First-principles data

Task: estimate the LDA result for PbCsFBr2 (No. 123).
Answer: calculated density 5.359 g/cc, nearest-neighbor distance averaged over all atoms 2.854 Å, lattice parameter a 5.897 Å, c-axis length 4.625 Å and mean distance d_avg of the 2 nearest atoms from the F site 2.312 Å

Task: estimate the GFN1-xTB (tight binding) result for Si3C (No. 160) (-4.5% [1-100] uniaxial strain, lateral dimensions fixed).
Answer: density of electronic states g(E) within roughly 0.2 eV on either side of the Fermi level 0.157 states/eV per atom, average Fermi velocity 4.119 10⁵ m/s, ΔE vs. the undeformed cell 20.86 meV atom⁻¹ and stress along the uniaxial loading direction (positive for tension) -9.188 GPa

Q: What does PBE give for 4H-germanium (at 3 GPa)?
A: The lattice parameter a is 4.012 Å, the c-axis length is 13.16 Å, the calculated density is 5.260 g/cc, the nearest-neighbor distance averaged over all atoms is 2.456 Å, the smallest first-neighbour distance of germanium is 2.454 Å and the longest Ge–neighbour distance in the first coordination sphere is 2.476 Å.
Measurements on Ge (4-layer polytype, P63/mmc) at ambient pressure find a = 3.99, c = 13.107 Å (powder X-ray diffraction refinement). Measurements on Ge (cubic, Fd-3m) at ambient pressure find a density of 5.323 g/cm³ (298 K).

Q: What does revTPSS give for CoMo (Pm-3m) (on the lattice of WMo) (remark: doubtful)?
A: The average Fermi velocity is 4.034 10⁵ m/s.